At the DFT (LDA) level, Ga$_{4}$HgAs$_{4}$Se [R3m] shows a calculated E$_{gap}$ of 0.00 eV. At the rVV10 level, WSTe [R3m] (remark: without LO-TO splitting) shows a highest phonon wavenumber at q = 0 (without LO–TO splitting) of 379 cm⁻¹. According to DFT-PBEsol, InSi$_{3}$C$_{3}$N [Pm] has a volume of 11.3 Å³ per atom. At the CHGNet 0.3.0 (machine-learned potential) level, NiSrSi [P4/nmm] (-1% biaxial strain parallel to (001)) (remark: doubtful: it relaxed to a cell whose proportions differ from the given one's by over 8%) shows an energy relative to the unstrained structure of 0.694 meV atom⁻¹ and a half-trace of the in-plane stress tensor (compression negative) of -0.517 GPa. At the PET-MAD-S 1.6 (machine-learned potential) level, V4SnC2Se [P-6m2] shows a polycrystalline shear modulus in the Voigt-Reuss-Hill approximation of 89.99 GPa, a Young's modulus (Voigt–Reuss–Hill average) of 225.6 GPa, a second-order elastic constant C$_{11}$ of 267.4 GPa, a second-order elastic constant C$_{12}$ of 103.4 GPa, a second-order elastic constant C$_{13}$ of 82.31 GPa and a second-order elastic constant C$_{33}$ of 303.8 GPa. At the DFT-PBEsol level, Ga2Al2PAs3 [Cm] (remark: doubtful) shows a static dielectric constant of 12.8. According to DFT-r2SCAN, NbW$_{2}$ [Cmcm] (+2.4% biaxial strain parallel to (100)) has a maximum first-shell Nb–neighbour separation r$_{max}$ of 2.855 Å and a strain component in the direction normal to (100) of -1.674 %. At the DFT (LDA) level, CuTa$_{2}$ [P2$_{1}$/m] shows an average DOS within approximately ±0.2 eV of the Fermi level of 0.863 states/eV per atom. At the DFT-HSE06 level, BiBa$_{2}$KO$_{5}$ [Immm] (-3% biaxial strain parallel to (010)) shows a calculated minimum vertical band gap of 3.199 eV. According to DFT-r2SCAN, NiMo$_{2}$ [I4/mcm] has a crystallographic density D$_{x}$ of 9.944 g/cc, an average nearest-neighbor distance of 2.479 Å, a cell parameter a of 5.919 Å, a c lattice constant of 4.777 Å and an average of the 15 shortest interatomic distances from the Mo site of 2.880 Å. At the DFT-PBEsol level, aluminum nitride [F$\bar{4}$3m] (+0.75% uniaxial strain parallel to [111]) shows a volume of 10.5 Å³ per atom. In experiments on unstrained AlN (P63mc), the volume is 10.43 Å³/atom (diffraction). According to DFT-r2SCAN, Co$_{2}$ReTi$_{3}$ [P4/mmm] (remark: without LO-TO splitting) has a highest phonon wavenumber at q = 0 (without LO–TO splitting) of 330 cm⁻¹. At the PET-OMat-S (machine-learned potential) level, AlPt$_{2}$La [R$\bar{3}$m] shows an enthalpy of formation of -1.13 eV atom⁻¹. At the PET-OMat-S (machine-learned potential) level, Pd5Cd [P4/mmm] shows a lowest ω$_{opt}$(Γ) (< 0 if imaginary) of 69.67 cm⁻¹. At the DFT-PBEsol level, Zn$_{3}$HgS$_{3}$Se [R3m] shows a harmonic mean of the directional hole effective masses of 0.268 mₑ, a polycrystalline shear modulus in the Voigt-Reuss-Hill approximation of 26.62 GPa, a Young's modulus (Voigt–Reuss–Hill average) of 70.91 GPa, a second-order elastic constant C$_{11}$ of 113.2 GPa and a second-order elastic constant C$_{12}$ of 54.01 GPa. At the DFT (LDA) level, PbHf$_{4}$Ge [I422] (remark: without LO-TO splitting) shows a highest phonon wavenumber at q = 0 (without LO–TO splitting) of 261 cm⁻¹. According to DFT (LDA), AuNi$_{2}$Y$_{3}$ [P4/mmm] has an average DOS within approximately ±0.2 eV of the Fermi level of 0.751 states/eV per atom. At the HISS level, AlGa$_{2}$PSb$_{2}$ [P3m1] shows a volume of 25.7 Å³ per atom. At the DFT-HSE06 level, Sn$_{4}$AuAgMg$_{2}$Ba$_{4}$ [Imm2] shows an average DOS within approximately ±0.4 eV of the Fermi level of 0.666 states/eV per atom. At the DFT-r2SCAN level, Pb$_{3}$V$_{2}$NbMg$_{6}$ [C2/m] shows a net magnetization of 0.31 Bohr magnetons per atom. At the r2SCAN+SOC level, Al$_{3}$CuY$_{2}$ [Cm] shows a volume of 20.3 Å³ per atom. At the rVV10 level, ScGe2BiSe5 [P3m1] shows a second-order elastic constant C$_{33}$ of 39.42 GPa, a second-order elastic constant C$_{44}$ of 18.04 GPa and a ν$_{VRH}$ of 0.283. At the DFT-r2SCAN level, Bi$_{2}$CdBa$_{2}$ [Cmc2$_{1}$] shows an enthalpy of formation of -0.96 eV atom⁻¹. According to AM05, germanium ditelluride [I4/mcm] has a calculated E$_{gap}$ of 0.00 eV. Experimentally, GeTe2 (phase not stated) has an optical gap of 0.7 eV (film, crystallised by annealing at 200 C, 100 nm thick, Tauc plot).